DFT results

compound; symmetry; case; method; atomic volume [A^3/atom]; lab value
ScInAlN3; P3m1; -; MS-B86bl; 11.0; -
K2TeBr3Cl3; Cm, No. 8; -; DFT (PBEsol); 31.2; -
Ca2HfZrP4; P2/m, No. 10; -; DFT (PBEsol); 20.3; -
SnTeHBr; R3m, No. 160; -; r²SCAN+D3(BJ)-ATM+SOC; 23.4; -
Pt8Pd; I4/mmm, No. 139; -; DFT (PBEsol); 15.0; -
Cs4AuCuAs2; C2/m, No. 12; -; PET-MAD-S 1.6 (machine-learned potential); 36.0; -
TlCdRhI6; P312; -; WC; 37.4; -
Zn4S3Te; Pmm2; -; DFT-LDA; 20.3; -
Pb3Sn2S3Se2; R3m, No. 160; external pressure of 0.5 GPa; MS0; 26.6; -
ScPS4; P-1, No. 2; -; DFT-LDA; 20.3; -
InGa3Al2As6; Pmm2, No. 25; -; DFT (PBEsol); 23.6; -
Rh4Zn3Al; I4/mmm, No. 139; -; WC; 13.2; -
SrLa2SnO6; R3, No. 146; -; SCAN+rVV10; 15.5; -
B5N4As; I-4, No. 82; -; DFT (r2SCAN); 7.3; -
CsKAu2Se2; Amm2, No. 38; -; hybrid DFT (HSE06); 35.8; -
MgSc2ZrO; P4/mmm, No. 123; -; DFT (r2SCAN); 17.9; -
TaRu2Cu; I-4m2; -; MACE-MPA-0 (machine-learned potential); 14.3; -
GaAl2N3; Imm2; at 9 GPa; BEEF-vdW; 10.6; -
Ag4RhCu; I422, No. 97; -; DFT (PBEsol); 16.1; -
Pt2AuCu; P4mm; -; rev-vdW-DF2; 15.1; -
VAgGa2; P4/mmm; -; HISS+SOC; 15.0; -
TiMo2Ru; F-43m, No. 216; external pressure of 9 GPa; DFT (r2SCAN); 14.5; -
Mg6AuAg; I4/mmm, No. 139; -; DFT (r2SCAN); 19.8; -
Ba2Ir; P63mc; -; DFT (PBEsol); 40.2; -
RuAg; Pm-3m, No. 221; -; PET-MAD-S 1.6 (machine-learned potential); 15.2; -
ScTaO4; C2/m, No. 12; -; BLYP; 14.3; -
RbRhTe2; R-3m, No. 166; -; DFT-LDA; 28.0; -
Sr2AlO3H; I4mm, No. 107; ε_biax = +3% in the (110) plane; DFT (PBEsol); 13.4; -
AgZnVO4; I-4, No. 82; ε_biax = +0.8% in the (100) plane; DFT (r2SCAN); 15.3; -
MgCd3S2Se2; R3m, No. 160; ε_biax = -1% in the (0001) plane; DFT (PBEsol); 20.2; -
InAlAsSb; Pmm2, No. 25; external pressure of 0.5 GPa; r²SCAN-L; 28.5; -
defect chalcopyrite HgGa2S4; -; -; PBEsol+D3; 21.7; volume 22.21 Å³/atom (diffraction)